First-principles data

Q: What does r2SCAN give for PrAlH6 in R-3m?
A: The volume is 9.1 Å³ per atom.

Task: estimate the PBEsol result for rhombohedral PtIrGe₂Si₂ in R3̄m, #166.
Answer: volume 16.5 Å³ per atom

Task: estimate the PBEsol result for tetragonal FeCs₂F₅ in P4/mmm, #123.
Answer: volume 21.3 Å³ per atom

Q: What does PBEsol give for trigonal NiCo₂Ti₃Si₃ in P3m1, #156?
A: The volume is 14.1 Å³ per atom.

Task: estimate the PET-MAD-S 1.6 (machine-learned potential) result for tetragonal Cr₂W₄NbZrN₄ in I4mm, #107 (uniaxially strained by +2.4% along [001]).
Answer: volume 11.9 Å³ per atom

Task: estimate the PET-OMAD-S (machine-learned potential) result for C14 YOs2 in P63/mmc.
Answer: volume 17.5 Å³ per atom

Task: estimate the PET-OMat-S (machine-learned potential) result for rhombohedral SnAuCu in R3̄m, #166.
Answer: volume 19.6 Å³ per atom

Task: estimate the r2SCAN result for tetragonal Au₂AgCuBa₄O₈ in I4/mmm, #139 (under 5 GPa).
Answer: volume 16.5 Å³ per atom

Task: estimate the PBEsol result for tetragonal TiCo₂Mo in I4/mmm, #139.
Answer: volume 12.5 Å³ per atom

Q: What does LDA give for rock-salt VN in Fm-3m (at 12 GPa)?
A: The volume is 8.0 Å³ per atom.
In experiments on VN (Fm-3m) at ambient pressure, the volume is 8.82 Å³/atom (293 K, diffraction).

Task: estimate the PBEsol result for cubic Ag₃TeSe₄ in Pm3̄m, #221 (ordered, space group C2/m, 50% unlike pairs).
Answer: volume 21.2 Å³ per atom

Task: estimate the PBEsol result for trigonal Sn₂Hg₄S₃Te₃ in P3m1, #156.
Answer: volume 24.6 Å³ per atom

Task: estimate the r2SCAN result for monoclinic GaIn₃PAs₃ in Cm, #8 ((001)-plane biaxial strain: +2%).
Answer: volume 26.9 Å³ per atom

Q: What does r2SCAN give for rhombohedral B₅PAs₃Sb in R3m, #160?
A: The volume is 14.2 Å³ per atom.

Task: estimate the r2SCAN result for B2 PtTi in Pm3̄m, #221.
Answer: volume 15.8 Å³ per atom
As measured, PtTi (Pm-3m) has a volume of 16.26 Å³/atom (diffraction).

Task: estimate the PBEsol result for monoclinic CdSn₅Te₆ in C2/m, #12 (uniaxially strained by +3% along [010]).
Answer: volume 30.4 Å³ per atom